DFT results

Task: estimate the LAK result for a Ba dopant on a Cs site in Cs₂AuH₅ [I4mm] (1 out of 8).
Answer: theoretical largest energy gap near the Fermi level 1.227 eV and theoretical E_gap (HOMO-LUMO) 0.000 eV

Q: What does DFT (r2SCAN) give for Sc₇CoBr₁₂ [R3̄]?
A: The theoretical largest energy gap near the Fermi level is 1.491 eV and the theoretical E_gap (HOMO-LUMO) is 0.295 eV.

Task: estimate the HISS result for a neutral Cd-on-Al antisite in Cd4Al6O12S [I-43m] (46-atom cell).
Answer: theoretical largest energy gap near the Fermi level 3.495 eV, net spin magnetization integrated over the cell 1 μ_B and largest on-site spin moment 0.187 μ_B

Q: What does hybrid DFT (HSE06) give for Mg2Cd2ZnTe5 [I-4m2]?
A: The theoretical largest energy gap near the Fermi level is 2.172 eV and the theoretical E_gap (HOMO-LUMO) is 2.172 eV.

Q: What does hybrid DFT (HSE06) give for a Te dopant on a Bi site in Cs₂Rb₂HgBi₂ [R3̄m] (1 out of 8)?
A: The theoretical largest energy gap near the Fermi level is 0.579 eV and the theoretical E_gap (HOMO-LUMO) is 0.000 eV.

Task: estimate the DD-r2SCANH result for MgCd₂Zn₃Se₆ [Cm].
Answer: theoretical largest energy gap near the Fermi level 2.690 eV and theoretical E_gap (HOMO-LUMO) 2.690 eV

Q: What does mBJ give for chalcopyrite copper gallium ditelluride [I4̄2d]?
A: The theoretical largest energy gap near the Fermi level is 1.075 eV and the theoretical E_gap (HOMO-LUMO) is 1.075 eV.
In the lab, it shows a band gap of 1.24 eV (at about 300 K).

Q: What does hybrid DFT (HSE06) give for a Cu dopant on a Zn site in MgCdZnSe₃ [Cm] (1 out of 6)?
A: The theoretical largest energy gap near the Fermi level is 1.314 eV, the theoretical E_gap (HOMO-LUMO) is 0.787 eV, the net spin magnetization integrated over the cell is 1 μ_B and the largest on-site spin moment is 0.484 μ_B.

Q: What does hybrid DFT (HSE06) give for a Co dopant on a Ru site in OsRuP₄ [P2/m] (1 out of 8)?
A: The theoretical largest energy gap near the Fermi level is 1.056 eV, the theoretical E_gap (HOMO-LUMO) is 1.056 eV, the net spin magnetization integrated over the cell is 1 μ_B and the largest on-site spin moment is 1.018 μ_B.

Task: estimate the DFT (r2SCAN) result for a Sb dopant on a S site (site 1 of 2) in ordered CdS₀.₅Se₀.₅ [I2₁2₁2₁] (1 out of 8) (remark: doubtful).
Answer: theoretical largest energy gap near the Fermi level 0.446 eV

Q: What does BEEF-vdW give for an Au dopant on a Ga site in zinc-blende gallium mononitride [F4̄3m] (1 out of 16)?
A: The theoretical largest energy gap near the Fermi level is 0.552 eV and the theoretical E_gap (HOMO-LUMO) is 0.000 eV.
Measurements on undoped GaN (zincblende, F-43m) find a band gap of 3.28 eV (0 K).

Task: estimate the hybrid DFT (HSE06) result for Mg7PdC4 [Fd-3m] (far pair).
Answer: theoretical largest energy gap near the Fermi level 0.275 eV and theoretical E_gap (HOMO-LUMO) 0.000 eV

Q: What does RS-DDH give for Cu2SiO3 [Cmc21]?
A: The theoretical largest energy gap near the Fermi level is 3.574 eV and the theoretical E_gap (HOMO-LUMO) is 3.574 eV.

Q: What does hybrid DFT (HSE06) give for an Al dopant on a Ge site (site 6 of 8) in SnGe₈Si₃ [P1] (1 out of 16)?
A: The theoretical largest energy gap near the Fermi level is 0.389 eV and the theoretical E_gap (HOMO-LUMO) is 0.000 eV.

Q: What does DD-r2SCANH give for a Cd dopant on a Pt site in tetragonal platinous sulfide (1 out of 16)?
A: The theoretical largest energy gap near the Fermi level is 1.141 eV and the theoretical E_gap (HOMO-LUMO) is 1.141 eV.
Measurements on undoped PtS (P42/mmc) find an optical gap of 0.8 eV (300 K, direct).

Q: What does HSE06+D3(BJ) give for hexagonal GaTe [P63/mmc]?
A: The theoretical largest energy gap near the Fermi level is 0.566 eV and the theoretical E_gap (HOMO-LUMO) is 0.566 eV.
When GaTe (P63/mmc) is measured, the smallest direct gap is 1.45 eV (film, optical transmission).

Task: estimate the hybrid DFT (HSE06) result for In₅AlP₅As [Cm].
Answer: theoretical largest energy gap near the Fermi level 1.499 eV and theoretical E_gap (HOMO-LUMO) 1.499 eV

Q: What does AM05 give for a Hf dopant on a Zr site in a sheet of ZrSnSe₄ (1 out of 4)?
A: The theoretical largest energy gap near the Fermi level is 0.481 eV and the theoretical E_gap (HOMO-LUMO) is 0.481 eV.

Task: estimate the hybrid DFT (HSE06) result for CdZn3S4 [P-4m2].
Answer: theoretical largest energy gap near the Fermi level 2.854 eV and theoretical E_gap (HOMO-LUMO) 2.854 eV
When Cd0.25Zn0.75S (alloy, P63mc) is measured, the band gap is 3.2 eV (film, optical absorption).

Task: estimate the DD-r2SCANH result for BaSrCa₂Sb₂O [I4mm].
Answer: theoretical largest energy gap near the Fermi level 1.583 eV and theoretical E_gap (HOMO-LUMO) 1.583 eV

Q: What does vdW-DF-cx give for a neutral Sn vacancy (site 1 of 3) in Pb₂Sn₃HgS₆ [P1] (36-site supercell)?
A: The theoretical largest energy gap near the Fermi level is 0.286 eV and the theoretical E_gap (HOMO-LUMO) is 0.286 eV.

Task: estimate the AM05 result for Rb₂Na₂ThO₄ [C2/m].
Answer: theoretical largest energy gap near the Fermi level 2.170 eV and theoretical E_gap (HOMO-LUMO) 2.170 eV

Task: estimate the hybrid DFT (HSE06) result for Bi₁₂SnO₂₀ [I23].
Answer: theoretical largest energy gap near the Fermi level 3.638 eV and theoretical E_gap (HOMO-LUMO) 3.638 eV
Experiment gives Bi12SnO20 (I23) a band gap of 2.86 eV (powder, 295 K, diffuse reflectance).

Q: What does hybrid DFT (HSE06) give for a neutral H interstitial in TlMnAlF6 [P312] (27-atom cell) (remark: doubtful)?
A: The theoretical largest energy gap near the Fermi level is 3.278 eV.

Q: What does DFT (PBEsol) give for AlHfNbO₆ [P4₂nm]?
A: The theoretical largest energy gap near the Fermi level is 2.403 eV and the theoretical E_gap (HOMO-LUMO) is 2.403 eV.

Task: estimate the DD-RSH-CAM result for a Br dopant on a Cl site (site 2 of 3) in Hg₃HfS₂Cl₆ [P2₁/c] (1 out of 24).
Answer: theoretical largest energy gap near the Fermi level 5.135 eV and theoretical E_gap (HOMO-LUMO) 5.135 eV

Q: What does evGW0@r2SCAN give for SiO2 [P6322]?
A: The theoretical largest energy gap near the Fermi level is 9.057 eV and the theoretical E_gap (HOMO-LUMO) is 9.057 eV.
In experiments on SiO2 (phase not stated), the band gap is 9.0 eV (300 K).

Task: estimate the r2SCAN+rVV10 result for a Si dopant on a N site (next to 4 Sc and 2 Y) in YSc₆InN₈ [C2/m] (1 out of 16).
Answer: theoretical largest energy gap near the Fermi level 0.269 eV

Task: estimate the GW (G₀W₀@r2SCAN) result for CsRb3Zn2Sn2 [Pm].
Answer: theoretical largest energy gap near the Fermi level 1.023 eV and theoretical E_gap (HOMO-LUMO) 1.023 eV

Task: estimate the hybrid DFT (HSE06) result for Pb substituting for Hf in HfGeO4 [C2/c] (1 in 4).
Answer: theoretical largest energy gap near the Fermi level 3.479 eV and theoretical E_gap (HOMO-LUMO) 3.479 eV

Q: What does hybrid DFT (HSE06) give for a neutral P vacancy in Ga₅NP₂As₂ [Imm2] (30-site supercell)?
A: The theoretical largest energy gap near the Fermi level is 0.490 eV and the theoretical E_gap (HOMO-LUMO) is 0.000 eV.

Task: estimate the hybrid DFT (HSE06) result for Ca₂SnTe₃ [Immm].
Answer: theoretical largest energy gap near the Fermi level 1.535 eV and theoretical E_gap (HOMO-LUMO) 1.535 eV